Calculated properties

Compound  Symmetry  Method  Bulk modulus [GPa]  lab value
LiGeSi3As4  C2/m  r²SCAN+rVV10  30  -
MgK2P2S6  P2_1/c  r²SCAN+rVV10  20  -
Zr9Sc12NaS24  P-62m  r²SCAN+rVV10  72  -
Cs2TeBrClF4  P2_1/c  r2SCAN  11  -
InAuTh  F-43m  r2SCAN  97  -
HgTa2Hf  P4/nmm  r2SCAN  134  -
AlLiC  P6_3mc  r2SCAN  127  -
TaS2I2  C2/m  r2SCAN  15  -
NiTaTe2  Pmna  r2SCAN  32  -
α-Bi2O3  -  r²SCAN+U  55  bulk modulus 85.4 GPa (alpha, monoclinic, powder, 300 K, high-pressure synchrotron XRD)
Bi2MnGd  P4/nmm  r2SCAN  59  -
TlKSO4  Pnma  PBEsol  32  -
BaHfB2O6  R-3  r2SCAN  100  -
AlCr2C MAX phase  P6_3/mmc  r2SCAN  167  bulk modulus 165 GPa (MAX phase)
BaGe4O9  Pca21  r2SCAN  99  -
BaAl2C2  I4/mcm  r2SCAN  69  -